Crystal & Symmetry & System & Method & Remark & V/N [Å³ per atom] & lab value \\
\hline
AlInSe$_4$Zn & I$\bar{4}$ & - & HSE06 & - & 26 & - \\
RbNaZnSe2 & I-4m2 & - & PET-OMat-S (machine-learned potential) & - & 28 & - \\
Ru$_5$Si$_4$Ta & P4/mmm & under 4 GPa & r2SCAN+SOC & - & 13 & - \\
CaCu2O3 & Pmmn & - & MACE-MPA-0 (machine-learned potential) & - & 13 & - \\
BaGaPdSr & R3m & under 6 GPa & r2SCAN & - & 25 & - \\
Ti4PtLi & P4/mmm & - & BEEF-vdW & - & 17 & - \\
Al$_2$GaN$_3$ & I4/mmm & under 10 GPa & PET-MAD-S 1.6 (machine-learned potential) & - & 8 & - \\
GeSi$_6$Sn & Amm2 & - & PBEsol & - & 22 & - \\
AgCuFr$_2$O$_4$ & Amm2 & - & PBEsol & - & 24 & - \\
Sc3In3BN7 & R3m & - & r2SCAN & - & 11 & - \\
Cd$_5$Se$_4$Te$_2$Zn & Cm & - & r2SCAN & - & 30 & - \\
CsNbO$_3$ (caesium niobate) & R3m & - & HSE06 & - & 15 & CsNbO3 (P21/c): volume = 18.67 Å³/atom (diffraction) \\
Cd$_3$Se$_4$Zn & P$\bar{4}$3m & under 10 GPa & MACE-MPA-0 (machine-learned potential) & - & 24 & - \\
LaRhTe & F$\bar{4}$3m & - & WC & - & 25 & - \\
TbY2AuZn2 & P-3m1 & - & HSE12 & - & 23 & - \\
CsKAgSb & Ama2 & - & LAK & - & 41 & - \\
AsSc$_2$Te & R3m & - & SevenNet-0 (machine-learned potential) & - & 23 & - \\
MgS$_2$Zn & P3m1 & +2% [1$\bar{1}$00] uniaxial strain & PBEsol+U & - & 21 & - \\
CuHfMoZr & P4mm & - & HSE06 & - & 18 & - \\
As$_2$SiSn & I$\bar{4}$2d & - & PET-OMAD-S (machine-learned potential) & - & 24 & - \\
BLaNTi & P4/nmm & - & LDA & doubtful & 14 & - \\
As$_2$In$_7$Sb$_5$ & R3m & - & r2SCAN & - & 33 & - \\
MgSSeTeZn$_2$ & C2 & - & LDA & - & 24 & - \\
Al$_4$As$_3$N & Pmm2 & - & r2SCAN & - & 19 & - \\
La$_2$S$_2$Te & Immm & - & PBEsol & - & 35 & - \\
antifluorite Rb2O & Fm-3m & - & LDA & - & 23 & volume = 25.52 Å³/atom (diffraction) \\
Sc2ZnGeO6 & R-3 & - & SevenNet-0 (machine-learned potential) & - & 11 & - \\
As$_3$HgMgPSn$_2$ & P1 & +2.25% equibiaxial strain in (001) & PBEsol0+SOC & - & 27 & - \\
MoNb$_2$TaW$_2$ & Cmmm & - & HSE06 & - & 17 & - \\
MoN$_2$Zn & P6$_3$/mmc & +0.5% equibiaxial strain in (0001) & PBEsol & - & 10 & - \\
B$_2$O$_3$S$_3$SnZr & P1 & - & MACE-MPA-0 (machine-learned potential) & - & 17 & - \\
Br$_2$ClHK$_4$ & P2/m & +0.75% equibiaxial strain in (001) & PBEsol & - & 31 & - \\